- Sb6S4Te5 (#12), nanosheet, thickness of 2 layers: HISS+SOC theoretical VBM–CBM gap 0.84 eV
- (11-20)-oriented BaPdZn2 surface (#160), 8.8 Å slab: HSE12s theoretical VBM–CBM gap 0.00 eV
- SnI2O6F2 (#4), nanosheet, 1-layer-thick film: optB88-vdW theoretical VBM–CBM gap 3.53 eV; vs measured: bulk SnI2O6F2 (P21): band gap = 4.08 eV
- Ti5WRu4 (#123): DFT (r2SCAN) theoretical VBM–CBM gap 0.00 eV
- (010)-oriented TiW3 surface (#71), 4.4 Å slab: hybrid DFT (HSE06) theoretical VBM–CBM gap 0.00 eV
- (11-20)-oriented PbSnTe2 surface (#166), 11.2 Å slab: hybrid DFT (HSE06) theoretical VBM–CBM gap 0.34 eV
- Ge6AsNO8F6 (#146): rev-vdW-DF2 theoretical VBM–CBM gap 2.56 eV
- NbCrGaC (P63mc), (11-20) surface, 4.5 Å film: hybrid DFT (HSE06) theoretical VBM–CBM gap 0.00 eV
- Au6In2Sn (#12): hybrid DFT (HSE06) theoretical VBM–CBM gap 0.00 eV
- PbSb2O6 (#162): DFT (LDA) theoretical VBM–CBM gap 2.03 eV; vs measured: band gap = 3.54 eV (powder, UV-vis diffuse reflectance)
- Hf2ZrSnS8 (C2/m), sheet, 1 layer: HSE06+D3(BJ) theoretical VBM–CBM gap 1.84 eV
- CaMgLaPt2 (#22): hybrid DFT (HSE06) theoretical VBM–CBM gap 0.00 eV
- (100)-oriented CdHg2STe2 surface (#44), 11.2 Å slab: hybrid DFT (HSE06) theoretical VBM–CBM gap 1.15 eV
- Ca5Au4Ge (#123): HSEsol theoretical VBM–CBM gap 0.00 eV
- In3GaSe4 (#8): HSE06+D3 theoretical VBM–CBM gap 1.21 eV
- (010)-oriented NbMo5 surface (#12), 8.9 Å slab: HSE03 theoretical VBM–CBM gap 0.00 eV